Simulation summary

## LiAgAl2Sn2Se8 (space group Imm2), +1% uniaxial strain along [001]
r²SCAN results
median ħω of optical transitions: 4.688 eV
strain energy per atom: 0.267 meV atom⁻¹
stress along the uniaxial loading direction (positive for tension): 0.382 GPa

## Ag3NbS2Se2 (space group Cmm2, #35)
HSE06 results
calculated min. direct gap: 2.786 eV

## Cr5Ge3C (space group P63/mcm, #193), -2.4% uniaxial strain along [0001]
PBEsol+DMFT results
highest long-lived on-site d-electron moment in the paramagnetic (PM) phase: 0.585 μB
max. d-shell μ_inst: 2.007 μB
quasiparticle mass enhancement: 1.528

## SrCu2CdSb2 (space group P-3m1)
HSE06 results
ΔEf: -0.42 eV per atom

## CdPt5Pd2 (space group I4/mmm, #139), +1.8% shear strain between [001] and [100]
HSE06 results
calculated electronic band gap: 0.00 eV

## C28H30O2S2 (space group P-1, #2)
r2SCAN+D3(BJ) results
hole effective mass (harmonic mean over directions): 2.204 m₀

## BiAlO3 (space group R3c, #161), on the lattice of BiFeO3
HSE06 results
calculated min. direct gap: 4.295 eV

## BaAuAg (space group C2/m, #12), -0.75% uniaxial strain along [100]
PBEsol results
volume: 27.4 Å³ per atom

## CrAg5 (space group Cmmm, #65), spins parallel
r²SCAN results
DOS within ~0.4 eV of EF: 0.282 states/eV per atom
electron spin polarization in an energy window around EF: -1.29 %
maximum site-projected spin moment: 4.004 μB

## Hf2Ta2S5Se3 (space group P3m1)
HSE06+D3(BJ) results
calculated electronic band gap: 0.00 eV

## FeCo4Pt (space group P6/mmm, #191)
PBEsol results
magnetic moment: 1.62 μB/atom

## Sc4AsS4 (space group C2/m, #12)
PBEsol results
ΔEf: -1.90 eV per atom

## ordered BiSbSe1.5Te1.5 (space group R3m, #160), R3m order with 20% unlike pairs
HSE06+D3(BJ) results
calculated electronic band gap: 0.50 eV

## C10H12O8 (space group P-1)
r2SCAN+D3(BJ) results
minimum optical phonon frequency ω_min at the Γ point (imaginary modes negative): 47.90 cm^-1

## Ag3CuBr8 (space group R-3m), at 1 GPa
LDA results
volume: 22.9 Å³ per atom

## Hf2In2C (space group R-3m, #166), +1.5% biaxial strain in the (0001) plane
r²SCAN results
lattice parameter along the a axis: 3.380 Å
unit cell dimension c: 30.20 Å
theoretical density: 9.981 g/cc
average nearest-neighbor distance: 2.491 Å
shortest In nearest-neighbour distance: 2.797 Å
distance from indium to the furthest atom in its first coordination sphere: 3.380 Å

## Cu4P3S4 (space group P-1, #2), -2.4% biaxial strain in the (001) plane
r²SCAN results
lattice parameter along the a axis: 6.184 Å
b lattice parameter: 6.692 Å
unit cell dimension c: 10.38 Å
theoretical density: 4.043 g/cc
average nearest-neighbor distance: 2.140 Å
shortest Cu nearest-neighbour distance: 2.180 Å

## Pb3SnS4 (space group Cmmm, #65)
MACE-MPA-0 (machine-learned potential) results
bulk modulus B0: 51 GPa

## TaNb3Pt4Si4 (space group Pm)
PBEsol results
volume: 15.0 Å³ per atom

## Al6BAs7 (space group R3m)
r²SCAN results
volume: 21.6 Å³ per atom

## SmSb2O4Cl (space group P4/mmm, #123)
SevenNet-l3i5 (machine-learned potential) results
ΔEf: -2.00 eV per atom

## ordered Ba0.5Sr0.5O2 (space group C2/m, #12)
SevenNet-0 (machine-learned potential) results
bulk modulus B0: 55 GPa

## BaCdPt (space group P4/nmm, #129)
r²SCAN results
isotropic shear modulus μ (Hill approximation): 18.33 GPa
isotropic Young's modulus in the Voigt–Reuss–Hill (VRH) scheme: 48.71 GPa
C11: 73.05 GPa
C12: 27.45 GPa
C13: 40.56 GPa
C33: 63.92 GPa

## Rb4RuO4 (space group C2/m, #12)
r²SCAN results
remark: doubtful
hole effective mass (harmonic mean over directions): 5.846 m₀

## MgHg2S3 (space group Cm, #8), Cm order
DD-PBE0 results
absorption edge at α = 10 μm⁻¹: 2.487 eV
optical reflectance for 589 nm light: 21.27 %
RI at 589 nm: 2.670
extinction coefficient at 589 nm: 0.310
RI at 193 nm: 2.488
extinction coefficient at 193 nm: 0.997

## KOsF6 (potassium hexafluoroosmate(V)) (space group R-3, #148)
PBEsol results
lattice parameter along the a axis: 7.500 Å
unit cell dimension c: 7.397 Å
theoretical density: 4.746 g/cc
average nearest-neighbor distance: 2.008 Å
experiment: a = 7.486 Å (powder XRD)

## MgCd3STe3 (space group P3m1)
PBE0 results
calculated min. direct gap: 2.268 eV

## Nb2O5 (diniobium pentoxide) (space group Pnma, #62)
PBEsol results
absorption edge at α = 10 μm⁻¹: 3.870 eV
optical reflectance for 589 nm light: 16.02 %
RI at 589 nm: 2.335
extinction coefficient at 589 nm: 0.000
RI at 193 nm: 1.907
extinction coefficient at 193 nm: 1.210
experiment: Nb2O5 (B, C2/c): refractive index = 2.64 (at 632.8 nm)

## CaPb2O5 (space group C2/c, #15)
BLYP results
electron band mass: 0.23 m₀

## CsTlZn2Sb2 (space group P-3m1, #164)
PBEsol results
calculated electronic band gap: 0.17 eV

## Sn2HfS6, two-dimensional crystal
MS0 results
ionization potential (IP): 6.99 eV

## HfNb2MoC4 (space group C2/m, #12), +1.5% uniaxial strain along [001], other dimensions held
r²SCAN results
average nearest-neighbor distance: 2.219 Å
shortest Nb nearest-neighbour distance: 2.201 Å
distance from niobium to the furthest atom in its first coordination sphere: 2.320 Å